Calculated properties

ScNbO4 (scandium niobate) (space group #65), sheared by +3.6% between the [100] and [001] axes
functional: DFT-PBEsol
directionally averaged hole effective mass (harmonic mean): 2.082 m₀
strain energy: 6.043 meV/atom
shear component of the stress tensor: 4.547 GPa

Mg2AsI (space group P3m1)
functional: PET-OMat-S (machine-learned potential)
volume per atom: 27.3 Å3/atom

C2Si (space group #156)
functional: GW (G₀W₀@PBE)
calculated lowest direct bandgap: 4.162 eV

CoSe (cobalt(II) selenide) (space group #194)
functional: DFT-PBEsol
cell parameter a: 3.555 Å
c-axis length: 5.114 Å
density: 8.181 g/cm3
mean NN distance: 2.418 Å
shortest center-to-vertex distance in the Co coordination polyhedron: 2.418 Å
maximum distance from Co to its first-shell neighbors: 2.557 Å
measured: a = 3.63, c = 5.3 Å (NiAs type), density 7.65 g/cm³ (288 to 298 K)

inverse spinel magnesium gallate (space group #74), under uniaxial strain of +1.5% in the [001] direction
functional: GFN1-xTB (tight binding)
volume per atom: 10.7 Å3/atom

SnSi3O8 (space group #71), +3% (010) biaxial strain
functional: MACE-MPA-0 (machine-learned potential)
volume per atom: 9.6 Å3/atom

NbMo3S8 (space group Pmm2), +4.5% shear strain between [100] and [001]
functional: DFT (LDA)
electronic DOS in a window of about ±0.4 eV centered on the Fermi energy: 0.239 states/eV per atom
strain energy: 9.188 meV/atom
shear component of the stress tensor: 3.772 GPa

ScBN2 (space group #189)
functional: DFT (LDA)
remark: doubtful: it includes the strain energy of another functional's geometry
E_f: -1.16 eV/atom

Al4PAs2Sb (space group #160)
functional: MACE-MPA-0 (machine-learned potential)
remark: without LO-TO splitting
maximum zone-center phonon frequency (no LO-TO splitting): 406 cm^-1

NaAgSe (space group #129)
functional: rev-vdW-DF2
remark: doubtful: the gap is so narrow that the bands may be inverted
effective mass of electrons: 0.06 m₀

Zn4SSe2Te (space group #25), under uniaxial strain of +2% in the [100] direction
functional: GLLB-SC
calculated bandgap energy: 1.95 eV

HfZrO4 (HZO) (space group #115), +1.5% (001) biaxial strain
functional: revPBE
calculated lowest direct bandgap: 4.168 eV

orthorhombic palladium diselenide
functional: rVV10
electronic DOS in a window of about ±0.4 eV centered on the Fermi energy: 0.595 states/eV per atom

YAlO3 (space group R32), -2% uniaxial strain along [0001]
functional: DFT-PBEsol
lowest optical-branch frequency at the BZ center (negative for an imaginary mode): 119.0 cm^-1
mean high-frequency relative permittivity: 3.992
polarization-averaged long-wavelength refractive index: 1.998
extraordinary minus ordinary refractive index: -0.091
measured: unstrained YAlO3 (Pnma): refractive index 1.95, size of the birefringence 0.017 (single crystal, at 589 nm); unstrained YAlO3 (orthorhombic distorted perovskite (Pbnm), Pnma): electronic permittivity 3.7 (single crystal, along c, 300 K, spectroscopic ellipsometry)

beta-Ta (space group P42/mnm), +1% biaxial strain in the (001) plane, other dimensions held
functional: SevenNet-0 (machine-learned potential)
strain energy: 4.883 meV/atom
average in-plane stress (tensile positive): 4.063 GPa

MgZrRuIn (space group #99), under uniaxial strain of +3% in the [110] direction
functional: DFT-PBEsol
volume per atom: 18.9 Å3/atom